Calculated properties

Calculations on SnGeO4 in P2/c (-2.4% biaxial strain in the (100) plane) with DFT-r2SCAN yield a lattice parameter a of 4.662 Å, a lattice parameter b of 5.383 Å, a unit-cell edge length c of 4.871 Å, a calculated density of 6.945 g/cc, an average nearest-neighbour interatomic distance of 1.886 Å and a minimum first-shell distance around O of 1.837 Å.

Calculations on Al2 La1 O6 Y1 in R32 with DFT-PBE yield a lattice parameter a of 5.356 Å, a unit-cell edge length c of 12.99 Å, a calculated density of 5.832 g/cc and an average nearest-neighbour interatomic distance of 2.001 Å.

With PBE+D3(BJ), we obtain for delta-gallium monoselenide a lattice parameter a of 3.779 Å, a unit-cell edge length c of 31.82 Å, a calculated density of 5.019 g/cc, an average nearest-neighbour interatomic distance of 2.467 Å, a minimum first-shell distance around Ga of 2.451 Å and a maximum first-shell bond length around gallium of 2.483 Å. When it is measured, a = 3.755, c = 31.99 Å (δ, single crystal, X-ray diffraction). When GaSe (hexagonal, P63/mmc) is measured, the density is 5.03 g/cm³.

Calculations on InBNP in P3m1 (-0.8% biaxial strain in the (0001) plane) with DFT-PBEsol yield a lattice parameter a of 3.313 Å, a unit-cell edge length c of 5.691 Å, a calculated density of 5.237 g/cc, an average nearest-neighbour interatomic distance of 1.810 Å, a minimum first-shell distance around B of 1.533 Å and a maximum first-shell bond length around boron of 1.533 Å.

Calculations on S in P3121 with PBE+D3(BJ) (remark: doubtful) yield a lattice parameter a of 4.326 Å.

Calculations on In2AlP3 in Cc with DFT-PBEsol yield a lattice parameter a of 12.14 Å, a lattice parameter b of 7.007 Å, a unit-cell edge length c of 7.775 Å, a calculated density of 4.106 g/cc, an average nearest-neighbour interatomic distance of 2.421 Å and a β (conventional cell) of 121.3 deg.

Calculations on C2 Ta1 V1 in P-6m2 (P = 3 GPa) with DFT-PBEsol yield a lattice parameter a of 3.013 Å, a unit-cell edge length c of 4.997 Å, a calculated density of 10.81 g/cc and an average nearest-neighbour interatomic distance of 2.115 Å.

With DFT-PBE, we obtain for Ge1 Li2 O6 Te1 in R3 a lattice parameter a of 5.061 Å, a unit-cell edge length c of 13.24 Å, a calculated density of 5.259 g/cc, an average nearest-neighbour interatomic distance of 1.928 Å, a minimum first-shell distance around Ge of 1.893 Å and a maximum first-shell bond length around germanium of 1.973 Å. When it is measured, a = 5.008, c = 14.342 Å (diffraction).

With PBE+U, we obtain for Fe1 Mn1 O6 Sr3 in R-3c a lattice parameter a of 9.719 Å and a unit-cell edge length c of 10.97 Å.

With DFT-PBE, we obtain for WMoCo6 in P-6m2 (+2% uniaxial strain along [11-20]) a lattice parameter a of 5.104 Å, a unit-cell edge length c of 4.071 Å, a calculated density of 11.31 g/cc, an average nearest-neighbour interatomic distance of 2.498 Å, a minimum first-shell distance around Co of 2.477 Å and a maximum first-shell bond length around cobalt of 2.689 Å.

Calculations on As1 Br1 Sn2 in Amm2 (P = 1.5 GPa) with rVV10 yield a lattice parameter a of 4.276 Å, a lattice parameter b of 4.359 Å, a unit-cell edge length c of 12.02 Å, a calculated density of 5.815 g/cc and an average nearest-neighbour interatomic distance of 2.859 Å.

With DFT-r2SCAN, we obtain for cubic caesium lead bromide in Pm-3m (+1.6% strain applied along the [111] axis) a lattice parameter a of 5.951 Å, a calculated density of 4.571 g/cc, an average nearest-neighbour interatomic distance of 3.216 Å, a minimum first-shell distance around Pb of 2.975 Å, a maximum first-shell bond length around lead of 2.975 Å and a strain averaged over the two transverse directions of -0.630 %. When unstrained CsPbBr3 (orthorhombic, Pnma) is measured, the density is 4.87 g/cm³ (300 K). When unstrained CsPbBr3 (perovskite, Pm-3m) is measured, a = 5.874 Å (high-temperature form).

Calculations on C1 Ge1 Si1 Sn1 in P3m1 with DFT-PBE yield a lattice parameter a of 3.750 Å, a unit-cell edge length c of 6.243 Å, a calculated density of 5.054 g/cc and an average nearest-neighbour interatomic distance of 2.120 Å.

With DFT-PBEsol, we obtain for Nb5 P6 in P6_3/mcm (+1.5% biaxial strain parallel to (0001)) a lattice parameter a of 6.098 Å, a unit-cell edge length c of 11.38 Å, a calculated density of 5.891 g/cc, an average nearest-neighbour interatomic distance of 2.496 Å, a minimum first-shell distance around Nb of 2.496 Å and a maximum first-shell bond length around niobium of 2.576 Å.

With DFT-PBEsol, we obtain for NbO2 (niobium(IV) oxide) in I4_1/amd (+1.5% strain applied along the [001] axis) a lattice parameter a of 3.998 Å, a unit-cell edge length c of 8.843 Å, a calculated density of 5.871 g/cc, an average nearest-neighbour interatomic distance of 2.000 Å, a minimum first-shell distance around O of 2.000 Å and a maximum first-shell bond length around oxygen of 2.154 Å. As measured, unstrained NbO2 (I41/a) has a density of 5.9 g/cm³ (single crystal, 293 K).

With DFT-PBE, we obtain for RuCoAl2 in Fm-3m a lattice parameter a of 5.869 Å, a calculated density of 7.028 g/cc, an average nearest-neighbour interatomic distance of 2.542 Å, a minimum first-shell distance around Ru of 2.542 Å and a maximum first-shell bond length around ruthenium of 2.542 Å.